At the LDA level, the (010) HfTiNbN<sub>3</sub> surface (space group Imm2) (8.7 Å thin film) (remark: doubtful) shows a density of states within about 0.2 eV of the Fermi level of 0.471 states/eV per atom.
At the r2SCAN+rVV10 level, a neutral O vacancy in Si<sub>2</sub>COS (space group Cc) (30-atom supercell, referenced to the pure elements) (remark: doubtful: it includes the strain energy of another functional's geometry) shows a defect formation energy of 5.4 eV.
At the PBE+D3(BJ) level, the (110) face of GaP (gallium phosphide) (3.9 Å thin film) (remark: doubtful: it includes the strain energy of another functional's geometry) shows a surface energy of 0.9 J/m². Measurements on it find a surface energy of 1.9 J/m² (zinc-blende, (110) face).
According to GGA-PBEsol, Cu substituting for Mg (site 3 of 3) in Mg5ZnO6 (space group Cmmm) (1 in 20) has a lattice constant a of 4.210 Å, a lattice constant b of 12.61 Å, a lattice constant c of 4.255 Å, a mean distance from the doped site to its 6 nearest neighbours of 2.130 Å and a change in volume per atom of 0.081 %.
At the GGA-PBE level, TiMo4 (space group Fmmm) shows a volume of 16 Å³ per atom.
According to LDA, the (0001) LuAl<sub>3</sub> surface (space group P6<sub>3</sub>/mmc) (4.6 Å thin film) (remark: doubtful: it includes the strain energy of another functional's geometry) has a surface energy of 1.3 J/m².
According to GGA-PBE, ordered Hf<sub>0.25</sub>Ti<sub>0.75</sub>O<sub>2</sub> (space group P2) has a calculated widest gap near the Fermi level of 2.671 eV and a calculated gap between filled and empty levels of 2.671 eV.
According to optB88-vdW, a two-dimensional (2D) nanosheet of 2H-cadmium iodide (space group P-3m1) (1L) has an ionization potential of 6.5 eV.
According to GGA-PBEsol, rhombohedral barium titanate has a lattice constant a of 5.635 Å and a lattice constant c of 6.923 Å. Experiment gives BaTiO3 (R3m) a = 5.654, c = 6.954 Å (diffraction).
According to GGA-PBEsol, Hf<sub>3</sub>Nb<sub>2</sub>CN<sub>4</sub> (space group R-3m) has a density of states within about 0.4 eV of the Fermi level of 0.341 states/eV per atom.
According to GGA-PBEsol, Mg<sub>4</sub>Zn<sub>2</sub>CdO<sub>7</sub> (space group C2/m) (remark: doubtful: it includes the strain energy of another functional's geometry) has an energy of formation of -2.1 eV per atom.
According to PET-MAD-S 1.6 (machine-learned potential), a neutral Al-on-Sc antisite in ScGaAlInO6 (space group R3) (40-atom cell, from the pure elements) has a defect formation energy of 1.8 eV.
At the GGA-PBE level, the (100) ordered Ge<sub>0.5</sub>Si<sub>0.5</sub>O<sub>2</sub> surface (space group Cmmm) (15.3 Å thin film) shows a surface energy of 1.0 J/m².
According to r²SCAN, the (11-20) TaWN<sub>2</sub> surface (space group P3m1) (9.1 Å thin film) has a density of states within about 0.2 eV of the Fermi level of 0.394 states/eV per atom.
According to MACE-MPA-0 (machine-learned potential), a neutral Fe antisite on the Sb site in FeSb<sub>2</sub> (iron diantimonide) (space group I4/mcm) (iron-rich, 24 atoms/cell) has a defect formation energy of 0.6 eV.
At the GGA-PBE level, FeMoGe<sub>2</sub> (space group P2<sub>1</sub>) shows an energy of formation of -0.1 eV per atom.
At the GGA-PBE level, the (11-20) HgSnNP surface (space group P3m1) (7.9 Å thin film) shows a surface energy of 0.4 J/m².
At the GGA-PBEsol level, a sheet of Sn2Ge2Te3Se (remark: doubtful) shows an ionization potential of 4.0 eV.
At the MACE-MPA-0 (machine-learned potential) level, Bi<sub>2</sub>Sb<sub>2</sub>PO<sub>4</sub>Cl (space group Cm) shows an energy of formation of -1.0 eV per atom.
According to HSE06@PBE, a two-dimensional (2D) nanosheet of ordered GeS<sub>0.5</sub>Se<sub>0.5</sub> (space group P2<sub>1</sub>/m) (2-layer) has an ionization potential of 5.0 eV. In the lab, GeS0.5Se0.5 (alloy, Pnma) shows an ionisation energy of 5.6 eV (XPS).
According to PBE0@PBE, GeSi<sub>5</sub> (space group P3m1) has a calculated widest gap near the Fermi level of 1.560 eV and a calculated gap between filled and empty levels of 1.560 eV.
According to GGA-PBE, Cl replacing S in ordered ZnS<sub>0.5</sub>Se<sub>0.5</sub> (space group P6<sub>3</sub>mc) (on 1 of 8 sublattice sites) has a substitution energy of 1.3 eV.
According to r2SCAN+D3(BJ), TiNbRu<sub>4</sub>Al<sub>2</sub> (space group R-3m) has a density of states within about 0.4 eV of the Fermi level of 0.447 states/eV per atom.
At the PBE+D3(BJ) level, a two-dimensional (2D) nanosheet of ZrSnSe<sub>2</sub>S<sub>2</sub> (space group P2/m) (1L) (remark: doubtful) shows a work function of 6.0 eV.
According to GGA-PBEsol, the (11-20) Zn<sub>2</sub>PI surface (space group P3m1) (6.1 Å thin film) has a surface energy of 0.4 J/m².
According to GGA-PBEsol, CoCuSn<sub>2</sub> (space group P-3m1) has a bulk modulus of 115 GPa.
According to GGA-PBE, the (11-20) Ga<sub>2</sub>AlP<sub>3</sub> surface (space group P3m1) (3.9 Å thin film) has an ionization potential of 5.7 eV.
At the MS2 level, the (110) face of chromatite (calcium chromate) (5.2 Å thin film) (remark: doubtful) shows an ionization potential of 7.6 eV.
At the PET-OMAD-S+D3(BJ) (machine-learned potential) level, BiSbTe<sub>3</sub> (space group R3m) shows an energy of formation of -0.2 eV per atom.
According to bond-order (force field), the (110) zincblende cadmium selenide surface (10.8 Å thin film) has a surface energy of 0.7 J/m².
At the HSE level, a film with its surfaces parallel to the (100) planes of RbAuS (thickness ≈ 10 Å, Tl substituted for the outermost Au) shows an electron affinity of 4.3 eV.
At the rev-vdW-DF2 level, a neutral H vacancy in CaGaGeH (space group P3m1) (36-atom supercell, referenced to the pure elements) (remark: doubtful: it includes the strain energy of another functional's geometry) shows a defect formation energy of 0.4 eV.